First-principles data

According to PBEsol on HSE06 bands + SOC, Al2CaP2 in R-3m, No. 166 has a directionally averaged electron mobility at 300 K of 150.4 cm²/Vs, an in-plane (basal) electron mobility at 300 K of 205.8 cm²/Vs, a μ_n (∥ c, T = 300 K) of 39.55 cm²/Vs, a one-third of the trace of the hole mobility tensor at 300 K of 389.8 cm²/Vs, a μ_h in the basal plane at 300 K of 204.8 cm²/Vs and an out-of-plane (c-axis) hole mobility at 300 K of 759.7 cm²/Vs.
At the GGA-PBEsol level, ordered BaZn2Al0.5Ga0.5In in Amm2, No. 38 shows a theoretical E_gap of 0.00 eV.
According to r²SCAN, PtCu2Al4 in Cmmm has a K_0 of 142 GPa.
In the lab, AsO2 (Pnma) shows a volume of 13.63 Å³/atom (diffraction). According to rVV10, AsO2 in P21 has an atomic volume of 14.5 Å^3/atom.
According to LDA, AuAs in P4/nmm, No. 129 (remark: doubtful) has a density of states N(E) averaged over approximately E_F ± 0.2 eV of 0.292 states/eV per atom and an average v_F of 6.556 10⁵ m/s.
At the HSE06+SOC level, NaGdSe2 in R-3m shows a theoretical E_gap of 2.20 eV.
According to LDA, MgLaAgP2 in P3m1 (on the lattice of MgLaAuP2) has a theoretical lowest direct bandgap of 1.324 eV.
According to r²SCAN, MnCs2F2Cl4 in I4/mmm, No. 139 has a max. atomic spin moment m_s of 2.675 μB.
At the GGA-PBEsol level, CuSiSbS in R3m, No. 160 shows a formation energy from the elements of -0.16 eV per atom.
As measured, BiNbO4 (phase not stated) has a band gap of 2.6 eV. At the HISS level, BiNbO4 in Cmc21 shows a theoretical E_gap of 4.34 eV.
According to r²SCAN, EuFCl in P4/nmm (remark: without LO-TO splitting) has a highest phonon wavenumber at q = 0 (without LO–TO splitting) of 314 cm^-1.
According to r²SCAN, Pb3Ge2Se2Te3 in Imm2, No. 44 (remark: doubtful) has a hole effective mass (harmonic mean over directions) of 0.297 m0.
According to MACE-MPA-0 (machine-learned potential), YAlCO in R-3m has an elastic modulus C44 of 92.08 GPa, a ν_H of 0.258, a longitudinal wave velocity of the polycrystalline aggregate of 7.920 km s⁻¹, a transverse acoustic velocity v_T in polycrystalline form of 4.525 km s⁻¹ and a Θ_D (elastic) of 627.5 K.
At the r2SCAN+D3(BJ) level, VMoS2Se2 in P3m1, No. 156 (pressurized to 1 GPa) shows a wavenumber of the lowest-lying optical phonon at the Brillouin zone centre (negative if imaginary) of 32.05 cm^-1.
According to vdW-DF3-opt1, VKCl6 in F-43m, No. 216 has an atomic volume of 26.1 Å^3/atom.
According to GGA-PBEsol, NbNiP2 in P63/mmc, No. 194 (constrained to the NiMoP2 lattice) has a theoretical E_gap of 0.00 eV.